Calculated properties

When ScAsO3 (R3m, no. 160) is calculated with r2SCAN, the modulus of elasticity in shear is 33 GPa and the Young's modulus (Y) is 88 GPa. When MgAlCrS4 (Imma) is calculated with HSE06, the theoretical bandgap is 2.79 eV. We ran r2SCAN on FeB-type manganese monoboride and found that its theoretical bandgap is 0.00 eV. When it is measured, the band gap is 0 eV (a metal, no gap). When β-As2Te3 (R-3m) is calculated with vdW-DF-cx, the volume per atom is 27.4 Å^3/atom. As measured, As2Te3 (C2/m) has a volume of 28.45 Å³/atom (diffraction). We ran HSE06 on LaCrTeO6 (P-31c, no. 163) and found that its Young's modulus calculated with HSE06 is 167 GPa, its modulus of elasticity in shear is 64 GPa, its elastic bulk modulus is 149.4 GPa and its minimum shear modulus is 44.1 GPa. When a (100)-oriented surface of Mg3SbN (Pm-3m, no. 221) is calculated with r2SCAN, the ionization potential is 4.82 eV. When MgGa2SnN4 (I-42m, no. 121) is calculated with DD-r2SCANH with spin-orbit coupling, the theoretical bandgap is 2.80 eV. When As2S5 (arsenic(V) sulfide) (Fdd2, no. 43) is calculated with derived from diffusion Monte Carlo on cohesion (with LDA's fixed nodes) and from the RPA on formation and cohesion (on r2SCAN's orbitals), the cohesive energy missed by the RPA is 0.11 eV/atom. We ran G₀W₀@r2SCAN on Mg3NiO4 (R-3m, no. 166) (start: r²SCAN) and found that its Eg (G0W0/r2SCAN) is 5.44 eV, its G0W0/r2SCAN lowest spin-allowed direct bandgap is 5.61 eV, its energy separation between spin-up and spin-down conduction band edges from one-shot GW on r2SCAN is 0.08 eV and its valence band edge spin splitting (G0W0 on r2SCAN) is 0.20 eV. We ran HSE06 on NaAlP (P-3m1, no. 164) and found that its theoretical bandgap is 0.00 eV. We ran AFQMC on cohesion (with the RPA's size correction) on RbInTe2 (R-3m, no. 166) and found that its AFQMC cohesive energy is 2.79 eV/atom and its proportion of the cohesion energy arising from correlation effects is 49 %. When Nb3AlC2 (P63/mmc) is calculated with r2SCAN, the modulus of elasticity in shear is 148 GPa and the Young's modulus (Y) is 361 GPa. When calcite-type zinc carbonate is calculated with HSE06, the theoretical minimum vertical gap between the valence and conduction bands is 6.84 eV. We ran the RPA on formation and cohesion (on r2SCAN's orbitals) on PbCdF6 (R-3) and found that its cohesive energy in the random-phase approximation is 3.13 eV/atom and its ACFDT-RPA formation energy is -2.09 eV/atom. When BeGeAsP (Cc, no. 9) is calculated with a photovoltaic cell's simulation (drift-diffusion, with HSE06's gap and AMSET on r2SCAN's bands), the power conversion efficiency under 520 nm laser illumination is 17.0 %, the PV cell fill factor under monochromatic laser light at 520 nm is 66 %, the short-circuit responsivity under a 520 nm laser is 336 mA/W and the open-circuit voltage under 520 nm laser illumination is 0.76 V. We ran r2SCAN on a (100)-oriented surface of cubic dititanium carbide and found that its surface energy σ is 2.06 J/m2.